First-principles data

Calculations on rutile VO2 (P42/mnm) with DFT (PBE) yield a volume of 10.0 Å³ per atom. When VO2 (P42/mnm) is measured, the volume is 9.77 Å³/atom (diffraction).
With DFT-LDA, we obtain for LaOI (P4/nmm) a volume of 25.1 Å³ per atom. In the lab, it shows a volume of 26.12 Å³/atom (diffraction).
With MEAM (force field), we obtain for face-centered cubic zirconium a volume of 23.3 Å³ per atom. Measurements on Zr (Im-3m) find a volume of 23.72 Å³/atom (diffraction).
With DFT (PBE), we obtain for Ca3CdC4O12 (P-1) a volume of 12.8 Å³ per atom.
With DFT (PBEsol), we obtain for TaO2F (tantalum dioxide fluoride) (P4_2/mmc) a volume of 15.0 Å³ per atom.
Calculations on MoReS4 (C2/m) with optB88-vdW yield a volume of 18.3 Å³ per atom.
With PET-OMat-S (machine-learned potential), we obtain for TiTaRu2 (P4/mmm) a volume of 15.3 Å³ per atom.
With DFT (PBE), we obtain for Sn6Ge3PbSi2 (C2) a volume of 30.8 Å³ per atom.
With MACE-MPA-0 (machine-learned potential), we obtain for orthorhombic Ni3Sn2 a volume of 15.3 Å³ per atom.
With DFT (PBEsol), we obtain for Tl4C2TeSe (R3m) a volume of 25.4 Å³ per atom.
Calculations on Cd2Sn2AsP3 (C2) with DFT (PBEsol) yield a volume of 25.8 Å³ per atom.
Calculations on CaZnHf2O4F4 (Cm) with DFT (PBEsol) yield a volume of 11.6 Å³ per atom.
Calculations on GaSb (gallium(III) antimonide) with DFT-LDA yield a volume of 27.8 Å³ per atom.
Calculations on WMo3S8 (Pm) with PBE+D3(BJ) yield a volume of 17.2 Å³ per atom.
Calculations on GaIn2PAs2 (I-4m2) with PET-OMat-S (machine-learned potential) yield a volume of 26.6 Å³ per atom.
Calculations on zinc-blende SiGe with DFT (PBEsol) yield a volume of 21.2 Å³ per atom.
Calculations on TaP (tantalum monophosphide) (P-6m2) with PET-OMAD-S (machine-learned potential) yield a volume of 15.5 Å³ per atom.
Calculations on Lu2MgS4 (Fd-3m) with PBE+D3(BJ) yield a volume of 23.1 Å³ per atom. Experiment gives it a volume of 23.44 Å³/atom (diffraction).
Calculations on Tl3AsSe3 (R3m) with MACE-MPA-0 (machine-learned potential) yield a volume of 31.7 Å³ per atom. Experiment gives it a volume of 28.50 Å³/atom (diffraction).
Calculations on hexagonal Mn3Ga (P63/mmc) with DFT (PBE) (remark: not the ground state) yield a volume of 12.0 Å³ per atom.
With PET-OMAD-S+D3(BJ) (machine-learned potential), we obtain for In2Ga2SSe3 (Cm) a volume of 24.3 Å³ per atom.
With PET-MAD-S 1.6 (machine-learned potential), we obtain for AuCdSn2 (P-3m1) a volume of 25.1 Å³ per atom.
With PET-OMat-S (machine-learned potential), we obtain for AuCuSb (Pmm2) a volume of 19.1 Å³ per atom.
With PET-OMat-S (machine-learned potential), we obtain for TaNb2V3N6 (P-6) a volume of 10.7 Å³ per atom.
With DFT (PBE), we obtain for B2 TiRu (Pm-3m) a volume of 14.6 Å³ per atom. Experiment gives it a volume of 14.47 Å³/atom (diffraction).
Calculations on NaCl-type calcium monotelluride with PET-OMAD-S (machine-learned potential) yield a volume of 31.1 Å³ per atom. Measurements on it find a volume of 31.93 Å³/atom (diffraction).
With PET-MAD-S 1.6 (machine-learned potential), we obtain for InGaAs2 (Pmc2_1) a volume of 25.6 Å³ per atom.
Calculations on 4H-zinc(II) selenide with DFT (PBEsol) yield a volume of 22.4 Å³ per atom. When ZnSe (F-43m) is measured, the volume is 22.76 Å³/atom (diffraction).
Calculations on zinc-blende cadmium(II) oxide with MACE-MPA-0 (machine-learned potential) yield a volume of 17.1 Å³ per atom. In the lab, CdO (Fm-3m) shows a volume of 12.95 Å³/atom (diffraction).
With DFT (PBE), we obtain for ZrHfTi2O8 (C222) a volume of 13.0 Å³ per atom.
With DFT (PBEsol), we obtain for Ti3GeO8 (P2) a volume of 9.9 Å³ per atom.
Calculations on YNbO4 (yttrium orthoniobate) (P2/c) with SevenNet-0 (machine-learned potential) yield a volume of 12.7 Å³ per atom. Experiment gives YNbO4 (C2/c) a volume of 12.36 Å³/atom (diffraction).